Simulation summary

PET-MAD-S 1.6 (machine-learned potential) run on Al₅InN₄As₂ [Cm], -1.2% [001] uniaxial strain finished: volume = 15 Å^3/atom
DFT-PBEsol run on MnFe5 [P-3m1], -1.5% biaxial strain in the (0001) plane finished: volume = 11 Å^3/atom
MEAM (force field) run on α′-CoFe finished: volume = 12 Å^3/atom [expt.: volume 11.66 Å³/atom (diffraction)]
PBE+D3(BJ) run on PtSSe [P3m1], +1% [11̄00] uniaxial strain finished: volume = 18 Å^3/atom
WC run on nickel (Ni) [I4/mmm] finished: volume = 10 Å^3/atom [expt.: Ni (Fm-3m): volume 10.94 Å³/atom (293 K, diffraction)]
DFT-PBE run on LaLuNi2O6 [Imm2], spins ferromagnetic (remark: doubtful) finished: volume = 11 Å^3/atom
DFT-PBE run on PdNi [P6̄m2] finished: volume = 13 Å^3/atom
r²SCAN+rVV10 run on ZnO [P4/mmm] finished: volume = 14 Å^3/atom [expt.: ZnO (P63mc): volume 11.90 Å³/atom (293 K, diffraction)]
DFT-PBE run on hexagonal delafossite copper scandium oxide finished: volume = 13 Å^3/atom [expt.: volume 12.79 Å³/atom (300 K, diffraction)]
PBE+D3(BJ) run on cinnabar-type mercury telluride finished: volume = 30 Å^3/atom [expt.: HgTe (F-43m): volume 33.70 Å³/atom (diffraction)]
DFT-PBE run on tin carbide (SnC) [R3m] finished: volume = 16 Å^3/atom
DFT (LDA) run on PbSiP₂ [P3m1] finished: volume = 25 Å^3/atom
DFT-r2SCAN run on K₃NbO₈ [I4̄2m], +1.2% biaxial strain parallel to (100) finished: volume = 15 Å^3/atom
DFT-PBE run on Ga3P2As [Cm], Cm order finished: volume = 22 Å^3/atom
MACE-MPA-0 (machine-learned potential) run on InGa₃Al₂N₆ [Cm], -2% [100] uniaxial strain finished: volume = 12 Å^3/atom
PBE+D3(BJ) run on W₂Se₃Te [Imm2], -3.6% biaxial strain parallel to (010) finished: volume = 20 Å^3/atom
DFT-PBEsol run on InAlNSb [Cm], +2% biaxial strain in the (010) plane finished: volume = 20 Å^3/atom
PBE+D3(BJ) run on rock-salt sodium bromide [Fm3̄m], +1.2% biaxial strain parallel to (001) finished: volume = 26 Å^3/atom [expt.: unstrained NaBr (Fm-3m): volume 26.64 Å³/atom (diffraction)]
MACE-MPA-0 (machine-learned potential) run on AgMgAsS₃ [Cc] finished: volume = 23 Å^3/atom
MACE-MPA-0 (machine-learned potential) run on YMg₂ [Fd3̄m] finished: volume = 26 Å^3/atom [expt.: YMg2 (P63/mmc): volume 25.47 Å³/atom (diffraction)]
PET-OMAD-S (machine-learned potential) run on Sr₂CuWS₆ [Fm3̄m] finished: volume = 21 Å^3/atom
PET-OMat-S (machine-learned potential) run on HfCo₆Ge₄Si₂ [P6̄m2] finished: volume = 13 Å^3/atom
DFT-PBEsol run on Ta₂AsP [Imm2], +1.6% biaxial strain parallel to (100) finished: volume = 17 Å^3/atom
DFT-PBEsol run on boron phosphate (BPO₄) [P1] finished: volume = 10 Å^3/atom [expt.: BPO4 (P3121): volume 9.48 Å³/atom (diffraction)]
DFT-PBEsol run on Pt₃PdZn₄ [Pmm2], +1.5% biaxial strain parallel to (001) finished: volume = 14 Å^3/atom
r²SCAN+rVV10 run on gray selenium finished: volume = 27 Å^3/atom [expt.: volume 27.26 Å³/atom (diffraction)]
DFT-PBE run on rock-salt magnesium selenide [Fm3̄m] finished: volume = 21 Å^3/atom
PET-OMat-S (machine-learned potential) run on NiFe [P4/nmm], -2% biaxial strain in the (110) plane finished: volume = 11 Å^3/atom [expt.: unstrained NiFe (P4/mmm): volume 11.49 Å³/atom (diffraction)]
DFT-PBE run on Pt2GeSi [Pmn21], -3% biaxial strain in the (001) plane finished: volume = 16 Å^3/atom
PBE+D3 run on zinc-blende ZnTe finished: volume = 29 Å^3/atom [expt.: volume 28.22 Å³/atom (diffraction)]
DFT-r2SCAN run on RhCu [Cmmm] finished: volume = 13 Å^3/atom
DFT-PBE run on thiospinel zinc thiochromite finished: volume = 18 Å^3/atom [expt.: volume 17.78 Å³/atom (diffraction)]